Computed values

According to Boltzmann equation in PET-MAD, on a structure that the potential relaxed and DFT didn't, NaBi5Te8 (space group C2/m) (temperature: 300) has a direction-averaged lattice thermal conductivity at 300 K from the phonon BTE with a machine-learning interatomic potential of 0.60 W/m·K, a lattice thermal conductivity (LTC) along the highest-LTC direction, MLFF-based BTE, 300 K of 0.98 W/m·K, a lattice thermal conductivity along the least conductive direction at 300 K (BTE, machine-learned potential) of 0.28 W/m·K, a lattice thermal conductivity anisotropy ratio κ_max/κ_min at 300 K (BTE, machine-learned potential) of 3.49, a mean lattice contribution to the thermal conductivity at 300 K with all elements monoisotopic (Boltzmann equation, machine-learnt potential) of 0.60 W/m·K and a mean relative phonon linewidth at 300 K (BTE, machine-learning potential) of 5.0 %.

According to DFT-r2SCAN, Mg2Ca4N3 (space group P-3m1, #164) has a calculated band gap E_g of 0.00 eV.

At the DFT-r2SCAN level, Ni3V2P3 (space group Amm2, #38) shows a Fermi velocity (RMS average) of 2.13 10⁵ m/s.

According to DFT-r2SCAN, V5CN4 (space group R3m, #160) (remark: the magnetic order is undecided) has a total magnetic moment per atom of 0.09 μ_B/atom.

At the DD-r2SCANH with spin-orbit coupling level, TlC4N3 (space group P-1) shows a DD-r²SCANH direct–fundamental gap difference E_g,dir − E_g of 0.07 eV.

As measured, PbCsF3 (Pm-3m) has a volume of 21.77 Å³/atom (diffraction). At the DFT-r2SCAN level, PbCsF3 (space group Pna21, #33) shows a mean atomic volume of 22.1 Å^3/atom.

According to derived from perturbation theory for the dielectric response (r2SCAN), ZrTi2S6 (space group C2/m) has a refractive index for light polarised along the slowest principal axis of 3.88 and a largest principal value of Z*(Zr) of 8.55 e.

At the r2SCAN+rVV10 level, Bi2Ti2CsH (space group P4/mmm, #123) shows a total magnetic moment per atom of 0.00 μ_B/atom.

According to DFT-r2SCAN, NaCaLaTe3 (space group Imm2) has a mean atomic volume of 34.0 Å^3/atom.

At the DFT-r2SCAN level, TeSeO4 (space group P42/m) shows a ΔH_f of -0.87 eV per atom.

According to r2SCAN+rVV10, K2SiP2 (space group Ibam, #72) has a dimensionless Fröhlich parameter α (electrons) of 1.65, an E_b of the large electron polaron of 49.5 meV, a dimensionless Fröhlich parameter α (holes) of 2.18, a large hole polaron binding energy of 64.0 meV, a mode-averaged longitudinal polar-optical phonon energy of 30 meV and a zero-frequency permittivity ε(0) used in polaron modelling of 8.8.

At the r2SCAN+rVV10 level, SrBr2·H2O (space group Pnma, #62) (remark: with a line 80% as strong at 258 cm⁻¹) shows a Raman shift of the strongest line from 120 to 400 cm⁻¹ of 362 cm^-1.

At the DFT-r2SCAN level, TaIrBa2O6 (space group Fm-3m, #225) shows a high-frequency dielectric constant of 6.01.

According to DFT-r2SCAN, LuNa3F6 (space group P-1, #2) has a density of 4.45 g/cc and an energy of cohesion of 4.79 eV per atom.

According to DFT-r2SCAN, Cu5Li9Si5 (space group I-4, #82) has a lowest of the three principal plasma energies of 6.19 eV, an integrated solar absorptance A_sol of an optically flat surface of 21 %, a −ε_1/ε_2 at 532 nm of 3.56, an optical reflectivity at a wavelength of 532 nm of 80 %, a daylight transmittance at a film thickness of 10 nm of 79 % and a polarization contrast in reflectance at 532 nm of 0 points.

At the DFT-PBEsol level, Mg2Ir3Ge (space group R-3m) shows a mean atomic volume of 15.9 Å^3/atom.